| formula | space group | theory | remark | result | experimental value |
|---|---|---|---|---|---|
| cubic strontium ruthenium oxide (Sr2Ru3O9) | I23 | DFT (r2SCAN) | - | maximum local moment m_max 0.77 μB; J_s 0.00 T; absolute value of the spin polarization at E_F 0.00 %; energy gain of the FM state over the most stable alternative spin configuration -67 meV per magnetic atom | - |
| FeScGaIrO6 | P3m1 | DFT (r2SCAN) | - | maximum local moment m_max 3.59 μB; J_s 0.00 T; energy gain of the FM state over the most stable alternative spin configuration -270.5 meV per magnetic atom | - |
| tetragonal copper palladium oxide (CuPdO2) | P42/mmc | r2SCAN+U+rVV10 | - | maximum local moment m_max 0.60 μB; J_s 0.00 T; absolute value of the spin polarization at E_F 0.00 %; energy gain of the FM state over the most stable alternative spin configuration -21.5 meV per magnetic atom | - |
| monoclinic Co-Zn compound CoZn | P21/m | DFT (r2SCAN) | - | maximum local moment m_max 1.85 μB; J_s 0.00 T; absolute value of the spin polarization at E_F 0.00 %; energy gain of the FM state over the most stable alternative spin configuration -37.8 meV per magnetic atom | - |
| hexagonal Mn2Ti4C5As | P63/mmc | DFT (r2SCAN) | - | maximum local moment m_max 2.33 μB; J_s 0.00 T; absolute value of the spin polarization at E_F 0.00 %; energy gain of the FM state over the most stable alternative spin configuration -26.7 meV per magnetic atom | - |
| hexagonal Mn-Pd compound MnPd5 | P6/mmm | DFT (r2SCAN) | - | maximum local moment m_max 4.58 μB; J_s 0.63 T; absolute value of the spin polarization at E_F 1 %; energy gain of the FM state over the most stable alternative spin configuration 5 meV per magnetic atom | - |
| orthorhombic tin vanadium oxide (Sn2VO6) | Pnnm | r2SCAN+U+rVV10 | the magnetic order is undecided | maximum local moment m_max 0.83 μB; J_s 0.12 T; energy gain of the FM state over the most stable alternative spin configuration 0.0 meV per magnetic atom | - |
| trigonal Ga2Co3Mn6Ti6Si | P-3m1 | DFT (r2SCAN) | - | maximum local moment m_max 2.49 μB; J_s 0.24 T; absolute value of the spin polarization at E_F 1 % | - |
| MgHfZn2 | R3m | DFT (r2SCAN) | - | maximum local moment m_max 0.60 μB; J_s 0.05 T; absolute value of the spin polarization at E_F 12 %; energy gain of the FM state over the most stable alternative spin configuration 8 meV per magnetic atom | - |
| orthorhombic strontium cobalt scandium nitride (Sr2Co2ScN3) | Cmcm | DFT (r2SCAN) | the magnetic order is undecided | maximum local moment m_max 1.70 μB; J_s 0.00 T; absolute value of the spin polarization at E_F 0.00 %; energy gain of the FM state over the most stable alternative spin configuration -215 meV per magnetic atom | - |
| orthorhombic chromium(II) iodide | - | r2SCAN+rVV10 | - | maximum local moment m_max 3.68 μB; J_s 0.00 T; energy gain of the FM state over the most stable alternative spin configuration -9 meV per magnetic atom | ordered moment = 2.95 μB (for Cr, 8 K, time-of-flight neutron powder diffraction) |
| orthorhombic Ti-Sn compound Ti3Sn8 | Pmmm | DFT (r2SCAN) | - | maximum local moment m_max 0.75 μB; J_s 0.00 T; absolute value of the spin polarization at E_F 0.00 %; energy gain of the FM state over the most stable alternative spin configuration -4.1 meV per magnetic atom | - |
| monoclinic AlMnB3O7 | C2/m | r2SCAN+U | the magnetic order is undecided | maximum local moment m_max 4.48 μB; J_s 0.00 T; energy gain of the FM state over the most stable alternative spin configuration 0.0 meV per magnetic atom | - |
| orthorhombic strontium nickel oxide (Sr4NiO5) | Pmmn | r2SCAN+U | - | maximum local moment m_max 1.60 μB; J_s 0.00 T; energy gain of the FM state over the most stable alternative spin configuration -30 meV per magnetic atom | - |
| orthorhombic Hf-Ti-Nb-Ga compound Hf2TiNbGa2 | Pmc21 | DFT (r2SCAN) | - | maximum local moment m_max 0.80 μB; J_s 0.00 T; absolute value of the spin polarization at E_F 0.00 %; energy gain of the FM state over the most stable alternative spin configuration -37 meV per magnetic atom | - |
| orthorhombic bismuth copper oxide (Bi2Cu2O5) | Pna21 | r2SCAN+rVV10 | - | maximum local moment m_max 0.60 μB; J_s 0.00 T; energy gain of the FM state over the most stable alternative spin configuration -13 meV per magnetic atom | - |
| tetragonal Cr-Ag-Al compound CrAgAl2 | P4mm | DFT (r2SCAN) | - | maximum local moment m_max 3.03 μB; J_s 0.00 T; absolute value of the spin polarization at E_F 2 % | - |
| CuFeO(AsO4) | Pnma | DFT (r2SCAN) | - | maximum local moment m_max 3.69 μB; J_s 0.00 T; energy gain of the FM state over the most stable alternative spin configuration -93 meV per magnetic atom | - |
| trigonal zinc chromium fluoride (ZnCrF4) | P3 | r2SCAN+U | the magnetic order is undecided | maximum local moment m_max 2.65 μB; J_s 0.17 T; absolute value of the spin polarization at E_F 81 %; energy gain of the FM state over the most stable alternative spin configuration -6 meV per magnetic atom | - |
| tetragonal Mn-Ir-Al compound Mn4Ir3Al4 | P4/mmm | DFT (r2SCAN) | - | maximum local moment m_max 3.71 μB; J_s 0.06 T; absolute value of the spin polarization at E_F 20 %; energy gain of the FM state over the most stable alternative spin configuration -175 meV per magnetic atom | - |
| Mn7As3 | C2 | r2SCAN+rVV10 | - | maximum local moment m_max 4.06 μB; J_s 0.02 T; absolute value of the spin polarization at E_F 6 %; energy gain of the FM state over the most stable alternative spin configuration -75 meV per magnetic atom | - |
| orthorhombic chromium manganese germanide (Cr2MnGe) | Cmcm | DFT (r2SCAN) | - | maximum local moment m_max 3.68 μB; J_s 0.75 T; absolute value of the spin polarization at E_F 14 % | - |
| D03 Co3Fe | - | DFT (r2SCAN) | - | maximum local moment m_max 2.94 μB; J_s 2.24 T; absolute value of the spin polarization at E_F 71 %; energy gain of the FM state over the most stable alternative spin configuration 290 meV per magnetic atom | - |
| monoclinic gallium chromium molybdenum telluride (GaCrMoTe4) | C2/m | r2SCAN+rVV10 | the magnetic order is undecided | maximum local moment m_max 3.29 μB; J_s 0.00 T; absolute value of the spin polarization at E_F 0.00 %; energy gain of the FM state over the most stable alternative spin configuration 0.0 meV per magnetic atom | - |